First-principles data

Calculations on Ge3Si2Sn in No. 156 (-0.5% uniaxial strain along [0001]) with GFN1-xTB (tight binding) (remark: without LO-TO splitting) yield a highest zone-center phonon of 352 cm-1.
With PBE, we obtain for BrCu2Sb in No. 166 (remark: without LO-TO splitting) a highest zone-center phonon of 169 cm-1.
Calculations on ordered Si0.5Ge0.25Sn0.25 in No. 156 (-2.25% uniaxial strain along [1-100], other dimensions held) with GFN1-xTB (tight binding) (remark: without LO-TO splitting) yield a highest zone-center phonon of 461 cm-1.
In experiments on Ba2NbO6Y (Fm-3m), the highest zone-centre phonon is 806 cm⁻¹ (powder, Raman). With MACE-MPA-0 (machine-learned potential), we obtain for Ba2NbO6Y in No. 123 (remark: without LO-TO splitting) a highest zone-center phonon of 752 cm-1.
With Stillinger-Weber (force field), we obtain for ordered HgS0.6Te0.4 in No. 160 (remark: without LO-TO splitting) a highest zone-center phonon of 335 cm-1.
With PET-MAD-S 1.6 (machine-learned potential), we obtain for Ir4InAlB4 in C2/m (remark: doubtful: it relaxed to a cell whose proportions differ from the given one's by over 8%; without LO-TO splitting) a highest zone-center phonon of 684 cm-1.
With PET-OMat-S (machine-learned potential), we obtain for CsCl-type ZnLa in Pm-3m (remark: without LO-TO splitting) a highest zone-center phonon of 113 cm-1.
In experiments on GaN (P63mc) at ambient pressure, the highest zone-centre phonon is 692 cm⁻¹ (300 K, inelastic x-ray scattering). Calculations on wurtzite gallium mononitride in No. 186 (at 10 GPa) with PBE (remark: without LO-TO splitting) yield a highest zone-center phonon of 699 cm-1.
With PET-OMAD-S (machine-learned potential), we obtain for Ag6ZnSn in Pmm2 (remark: without LO-TO splitting) a highest zone-center phonon of 174 cm-1.
Calculations on Li2ClI in P4mm with PBE+D3(BJ) (remark: without LO-TO splitting) yield a highest zone-center phonon of 355 cm-1.
Calculations on AgBrClNa in No. 160 with PBEsol (remark: without LO-TO splitting) yield a highest zone-center phonon of 168 cm-1.
Calculations on ordered In0.5Ga0.5N in No. 160 with WC (remark: without LO-TO splitting) yield a highest zone-center phonon of 634 cm-1.